LDA predicts that ScAgSn2 (space group #123) (compare: mixture) has a volume in the local-density approximation of 20.17 Å3/atom and an E_form calculated within the LDA of -0.421 eV per atom.
Experiment gives NbIrGe (Pnma) a volume of 15.52 Å³/atom (diffraction). LDA gives NbIrGe (space group #62) (compare: structure) a volume in the local-density approximation of 15.08 Å3/atom and an E_form calculated within the LDA of -0.576 eV per atom.
As measured, Na3BP2 (P21/c) has a volume of 23.12 Å³/atom (diffraction). LDA gives Na3BP2 (space group #14) (compare: mixture) a volume in the local-density approximation of 21.35 Å3/atom and an E_form calculated within the LDA of -0.299 eV per atom.
LDA gives Ta6RhAu (space group #200) (compare: elements) a volume in the local-density approximation of 16.63 Å3/atom and an E_form calculated within the LDA of -0.211 eV per atom.
In the lab, Li2RhGa (F-43m) shows a volume of 13.72 Å³/atom (diffraction). LDA gives Li2RhGa (space group #216) (compare: elements) a volume in the local-density approximation of 12.43 Å3/atom and an E_form calculated within the LDA of -0.503 eV per atom.
LDA predicts that ScGe2 (space group Cmcm) (compare: mixture) has a volume in the local-density approximation of 17.24 Å3/atom and an E_form calculated within the LDA of -0.680 eV per atom.
LDA gives Ti6N5 (space group C2/m) (compare: elements) a volume in the local-density approximation of 9.88 Å3/atom and an E_form calculated within the LDA of -2.061 eV per atom.
LDA gives half-Heusler VRuSb (space group F-43m) (compare: mixture) a volume in the local-density approximation of 17.37 Å3/atom and an E_form calculated within the LDA of -0.195 eV per atom.
Experiment gives MgNb2O6 (Pbcn) a volume of 11.31 Å³/atom (diffraction) and a formation enthalpy of -2576 kJ/mol (powder, DSC heat of reaction of MgO with Nb2O5). LDA gives columbite MgNb2O6 (compare: mixture) a volume in the local-density approximation of 10.95 Å3/atom and an E_form calculated within the LDA of -3.069 eV per atom.
LDA predicts that ScBC (space group #194) (compare: mixture) has a volume in the local-density approximation of 8.51 Å3/atom and an E_form calculated within the LDA of -0.780 eV per atom.
In experiments on ScS (Fm-3m), the volume is 17.23 Å³/atom (diffraction) and the formation enthalpy is -413 kJ/mol (powder, 298 K, mass-loss Knudsen effusion). LDA predicts that rock-salt ScS (space group #225) (compare: structure) has a volume in the local-density approximation of 16.56 Å3/atom and an E_form calculated within the LDA of -2.104 eV per atom.
In experiments on Pd5Ga3 (Pbam), the volume is 14.35 Å³/atom (diffraction). LDA predicts that Pd5Ga3 (space group #55) (compare: mixture) has a volume in the local-density approximation of 13.91 Å3/atom and an E_form calculated within the LDA of -0.670 eV per atom.